First-principles data

| formula | symmetry | case | method | remark | result | observed |
|---|---|---|---|---|---|---|
| monoclinic ordered In0.25Ga0.25Al0.5N | Pm, no. 6 | ε_biax = -1.2% in the (010) plane | DFT (PBE) | - | calculated smallest direct gap 1.980 eV | - |
| Ba2OTe | P3m1 | at 4.5 GPa | PBEsol+D3 | - | calculated band gap 0.76 eV | Ba2OTe (P4/nmm): optical gap = 2.93 eV (for light polarised perpendicular to c, at an unstated temperature, by optical absorption, on a thin flake of a single crystal) |
| Al4P2AsSb | Pmm2 | +1% uniaxial strain along [010] | SevenNet-l3i5 (machine-learned potential) | without LO-TO splitting | highest zone-center phonon frequency 374 cm-1 | - |
| ordered In$_{0.5}$Ga$_{0.5}$Te | #123 | - | MACE-MPA-0 (machine-learned potential) | - | volume 28.5 Å³/atom | - |